Simulation summary

According to r2SCAN with HSE06 band edges, K on Ba's site in BaLa2ZnO5 in I4/mcm (in the growth that favours it most) has a formation energy with Fermi level in mid gap of -0.59 eV.
According to DFT-r2SCAN, CaH2P2O7 in C2/c, monoclinic (at a temperature of 300 K) has a median lifetime (heat carriers along the best direction) of 8.1 ps.
According to GW (G0W0@r2SCAN), Ag2CdGeS4 in Pna21 has a computed band gap of 2.27 eV. As measured, Ag2CdGeS4 (Pna21) has a band gap of 2.32 eV (UV/vis/NIR diffuse reflectance).
According to r2SCAN with HSE06 band edges, vanadium incorporated on the Sm sublattice in RbSmO2 (rubidium samarium oxide) in R-3m, rhombohedral (remark: further charges may be stable; 4f levels left out) has a transition level above valence band (+2/+1) of 2.69 eV, a transition level below conduction band (+2/+1) of 2.24 eV, a transition level above valence band (+1/0) of 3.16 eV, a transition level below conduction band (+1/0) of 1.77 eV, a transition level above valence band (0/-1) of 3.74 eV and a transition level below conduction band (0/-1) of 1.19 eV.
According to DFT-r2SCAN, the 193Ir Mössbauer parameters of AgIrF5 (silver iridium fluoride) in C2/c, monoclinic has a quadrupole splitting (Ir) of -2.54 mm/s, a field gradient Vzz (Ir) of -16.0 ×10²¹ V/m² and a field gradient's asymmetry (Ir) of 0.45.
According to r2SCAN with HSE06 band edges, interstitial Ge (Ge_i) in Ca2GeO4 in Pnma, orthorhombic (in the growth regime where the defect forms most readily) (remark: further charges may be stable) has a formation energy with Fermi level at valence band top (charge +1) of 0.41 eV.
At the DFT-r2SCAN level, Pd14AuZn intermetallic in Amm2, orthorhombic shows a field gradient Vzz (Au) of 8.42 ×10²¹ V/m², a field gradient's asymmetry (Au) of 0.25, a quadrupole coupling size (Au) of 111 MHz and a highest NQR line (Au) of 56.3 MHz.
At the r2SCAN with HSE06 band edges level, Nb incorporated on the Ti sublattice (NbTi) in Sr2TiO3F2 in P4/nmm, tetragonal (in the growth regime where the defect forms most readily) (remark: further charges may be stable) shows a formation energy with Fermi level at valence band top (charge +1) of -2.92 eV.
At the r2SCAN+rVV10 with HSE06 band edges level, cubic lead selenide (111) deposited on orthorhombic zinc monoantimonide (001) (remark: this method missed its lab check) shows a conduction offset (film less substrate) of -0.07 eV.
At the DFT-r2SCAN level, the O-terminated diamond(100)/ytterbium interface shows an interface energy of -6.46 J/m².
According to G0W0@PBE, Tl2Cu2SnS4 (thallium copper tin sulfide) in Ibam, orthorhombic (single point on the r2SCAN geometry) has a computed band gap of 1.12 eV. When it is measured, the band gap is 1.4 eV (powder).
At the r2SCAN+rVV10 with HSE06 band edges level, F incorporated on the O sublattice (FO) in C17H15N3O4S in P-1, triclinic (lattice site 2i, frac. coords [0.48, 0.56, 0.74]) shows a transition level above valence band (+1/0) of 0.50 eV and a transition level below conduction band (0/-1) of 0.42 eV.
According to HSE06 + SOC, electron transport in CaAl4Si2O10(OH)2 in Cc, monoclinic has a highest power factor over relaxation time (300 K) of 2.8 ×10¹⁰ W/(m K² s), a highest power factor over relaxation time (600 K) of 7.4 ×10¹⁰ W/(m K² s) and a highest power factor over relaxation time (900 K) of 13 ×10¹⁰ W/(m K² s).
According to DFT-r2SCAN, Ba4Pu3O10 in I4/mmm has a sizes of spin moments (with spin-orbit coupling, Pu) of 3.42 μB.
At the DFT-r2SCAN level, the 197Au Mössbauer parameters of BaPtAuIn intermetallic in R3m, rhombohedral shows a quadrupole splitting (Au) of 2.81 mm/s, a field gradient Vzz (Au) of 26.5 ×10²¹ V/m² and a field gradient's asymmetry (Au) of 0.00.
According to r2SCAN shifted to the HSE06 gap, Li5ThP3 in Cmcm has an onset of direct absorption at 10 per μm of 1.85 eV.